Within r2SCAN, the monoclinic La3NPBi (010) surface (space group P21/m) (8.6 Å thick layer) is found to have a surface energy γ of 0.93 J m⁻².
orthorhombic ordered Hf0.5Zr0.5Ge (space group Pmc21) was studied in rev-vdW-DF2 (remark: doubtful: it includes the strain energy of another functional's geometry), where its E_f equals -0.70 eV/atom.
Sn substituting for Ge in kesterite Cu2ZnGeS4 (space group I-4) (1 in 4) was studied in HSE06, where its calculated largest E_g near the Fermi energy equals 1.783 eV and its calculated highest occupied to lowest unoccupied eigenvalue gap equals 1.783 eV. Experiment gives undoped Cu2ZnGeS4 (I-4) a band gap of 2.11 eV (10 K, optical transmission).
orthorhombic AlInBP3 (space group Pmn21) was studied in HSE06, where its calculated minimum direct band gap equals 1.152 eV.
monoclinic ZnTlCl3 (space group Cc) was studied in r2SCAN, where its cell length a equals 8.535 angstrom, its length of lattice vector b equals 10.01 angstrom and its unit-cell parameter c equals 6.988 angstrom.
Within HSE06, a substitutional chromium impurity at the niobium site in beta-diniobium carbide (sublattice concentration 1/18) (remark: doubtful: it includes the strain energy of another functional's geometry) is found to have an energy of substitution of 2.47 eV.
A neutral titanium-on-zinc antisite defect in tetragonal ZnNi9Ti2 (space group P4/mmm) (48 atoms/cell) was studied in r2SCAN, where its average outward movement of the atoms coordinating the defect site equals 0.005 angstrom and its max. displacement of host atoms equals 0.026 angstrom.
the tetragonal Cu3Rh (100) surface (space group I4/mmm) (5.5 Å thick layer) was studied in r2SCAN+SOC, where its surface energy γ equals 1.99 J m⁻².
A (010) film of TlCdSb (about 10 Å thick, with Na for the outermost Tl) was studied in PBEsol, where its average nearest-neighbor distance equals 2.923 angstrom, its distance between the outermost atomic planes equals 7.828 angstrom and its distance from a substituent to the closest unsubstituted atom of the slab equals 3.184 angstrom.
the monoclinic Mg3Se2Te (010) surface (space group Cc) (6.5 Å thick layer) was studied in LDA, where its calculated energy gap equals 2.42 eV.
the orthorhombic AlIn2N2As (100) surface (space group Imm2) (3.7 Å thick layer) was studied in rev-vdW-DF2, where its ionisation energy equals 5.48 eV.
Within HSE12s, tetragonal Cu2TiZrSi4 (space group P4mm) is found to have a near-Fermi-level density of states (DOS, window half-width ≈ 0.4 eV) of 0.335 states/eV per atom.
Within HSEsol, a neutral Sr vacancy in Sr2NiTeO6 (space group I4/m) (30-atom cell) (remark: not the ground state; doubtful: the moment doesn't fit the electron count, so bands are partly filled on this k-mesh) is found to have a calculated largest E_g near the Fermi energy of 2.178 eV, a calculated highest occupied to lowest unoccupied eigenvalue gap of 0.000 eV, a total magnetization of the cell of 6.503 μ_B and a largest atomic spin magnetic moment of 1.743 μ_B. In the lab, undoped Sr2NiTeO6 (C2/m) shows a band gap of 3.71 eV (powder, 298 K, diffuse reflectance).
A neutral native hydrogen interstitial in tetragonal YLiB4H16 (space group P-42m) (44 atoms/cell) was studied in DSH, where its calculated largest E_g near the Fermi energy equals 5.755 eV, its calculated highest occupied to lowest unoccupied eigenvalue gap equals 5.755 eV, its total magnetization of the cell equals 1 μ_B and its largest atomic spin magnetic moment equals 0.363 μ_B.
Within r2SCAN+rVV10, a substitutional bismuth impurity at the sulfur site in tetragonal GeS2 (germanium disulfide) (space group P42/nmc) (sublattice concentration 1/16) is found to have an energy of substitution of 1.63 eV.
Within r2SCAN+rVV10, the orthorhombic AlGa3Sc2N6 (010) surface (space group Cmmm) (19.2 Å thick layer) is found to have an ionisation energy of 3.99 eV.
the hexagonal Pd2La2SiAs (11-20) surface (space group P-6m2) (8.6 Å thick layer) was studied in PET-OMAD-S (machine-learned potential), where its surface energy γ equals 1.16 J m⁻².
Within PBEsol, BiSb3S6 (space group P21/m) is found to have a Voigt–Reuss–Hill shear modulus of 16.60 GPa, an aggregate Young's modulus Y (VRH) of 43.15 GPa and a ν_H of 0.300.
Within HSEsol+SOC, a substitutional germanium impurity at the silicon site (site 7 of 10) in triclinic Sn2Si5 (space group P1) (sublattice concentration 1/20) is found to have a near-Fermi-level density of states (DOS, window half-width ≈ 0.4 eV) of 0.050 states/eV per atom.
Within HSE06, orthorhombic Sn4AuRb3 (space group Pmmn) is found to have a calculated minimum direct band gap of 1.253 eV.
A substitutional vanadium impurity at the molybdenum site in monoclinic MoRb2O2S2 (space group C2/c) (sublattice concentration 1/4) was studied in HSE06, where its calculated largest E_g near the Fermi energy equals 1.700 eV, its calculated highest occupied to lowest unoccupied eigenvalue gap equals 1.552 eV, its total magnetization of the cell equals 1 μ_B and its largest atomic spin magnetic moment equals 0.348 μ_B.
Within AM05, the (100) surface of V3W2Mo3 (space group Immm) (7.7 Å film) is found to have a work function of 3.35 eV.
Mg2InPN4 (space group Pmn21) was studied in PBEsol, where its electron band mass equals 0.28 mₑ.
A neutral plutonium vacancy defect in cubic Rh2Pu (space group Fd-3m) (24 atoms/cell) was studied in PBEsol, where its near-Fermi-level density of states (DOS, window half-width ≈ 0.4 eV) equals 2.176 states/eV per atom, its spin polarization near the Fermi level equals 77.18 %, its total magnetization of the cell equals 31.16 μ_B and its largest atomic spin magnetic moment equals 4.692 μ_B.